Calculated properties

We ran PBEsol on B3InN4 (space group P3m1) and found that its density of states within about 0.4 eV of the Fermi energy is 0.138 states/eV per atom. When Cd substituting for Ca in Ca2PdZn4Si3 (space group P-4m2) (1 in 8) is calculated with optPBE-vdW, the density of states within about 0.4 eV of the Fermi energy is 0.327 states/eV per atom. When Ca4MgGa3 (space group P4/mmm) is calculated with HISS, the density of states within about 0.4 eV of the Fermi energy is 0.359 states/eV per atom. When N-site P in CCrMo2N2 (space group P-6m2) (1 in every 8 substituted) is calculated with r2SCAN, the density of states within about 0.4 eV of the Fermi energy is 0.377 states/eV per atom, the spin polarisation of the electronic states near the Fermi level is 32.67 %, the net spin magnetic moment per cell is 6.674 Bohr magnetons and the max. atomic spin moment m_s is 2.222 Bohr magnetons. We ran HSE06 on Mg2Er (space group P63/mmc) and found that its density of states within about 0.4 eV of the Fermi energy is 0.767 states/eV per atom, its spin polarisation of the electronic states near the Fermi level is 12.87 % and its max. atomic spin moment m_s is 3.201 Bohr magnetons. Experiment gives Mg2Er (P63/mmc) an ordered moment of 7.6 μB (for Er, 3.7 K, neutron powder diffraction). We ran PBEsol on Mo-site Ta in MgMo2Si2 (space group P4/mbm) (1 in every 12 substituted) and found that its density of states within about 0.4 eV of the Fermi energy is 0.257 states/eV per atom. We ran SCAN on B8 AlP and found that its density of states within about 0.4 eV of the Fermi energy is 0.152 states/eV per atom. When Ba2GaPd4Sb3 (space group P-4m2) is calculated with PBEsol, the density of states within about 0.4 eV of the Fermi energy is 0.539 states/eV per atom. We ran TM on Ta-site vanadium in ReSiTa (space group P31m) (1 in every 9 substituted) (remark: doubtful: the cell isn't fully relaxed) and found that its density of states within about 0.4 eV of the Fermi energy is 0.580 states/eV per atom. When Ti-site Zr (site 2 of 2) in C4TaTi4V3 (space group R3m) (1 in every 8 substituted) is calculated with HSE06, the density of states within about 0.4 eV of the Fermi energy is 0.504 states/eV per atom. We ran LDA on Al4Mo2Sc (space group I4/mmm) and found that its density of states within about 0.4 eV of the Fermi energy is 0.477 states/eV per atom. We ran WC on Ag8IrPt15Zr8 (space group I-4m2) and found that its density of states within about 0.4 eV of the Fermi energy is 0.371 states/eV per atom. When a neutral P-on-Ru antisite (11-fold site) in P4Ru6Y (space group P-6m2) (simulation box of 33 atoms) is calculated with LAK, the density of states within about 0.4 eV of the Fermi energy is 0.351 states/eV per atom. When In-site Cd (site 4 of 4) in As3Ga2In4N3 (space group P3m1) (1 in every 16 substituted) is calculated with PBEsol, the density of states within about 0.4 eV of the Fermi energy is 0.159 states/eV per atom. We ran WC on LaZn2Ga (space group Pmma) and found that its density of states within about 0.4 eV of the Fermi energy is 0.458 states/eV per atom. When LuCoH3 (space group Cmcm) is calculated with r²SCAN-L, the density of states within about 0.4 eV of the Fermi energy is 0.235 states/eV per atom.